DFT results

Crystal & Symmetry & Case & Functional & Vacuum work function [eV] & experiment \\
\hline
hcp Sc & P63/mmc & (20-23) surface & r²SCAN & 3.1 & Sc (P63/mmc): work function 3.5 eV \\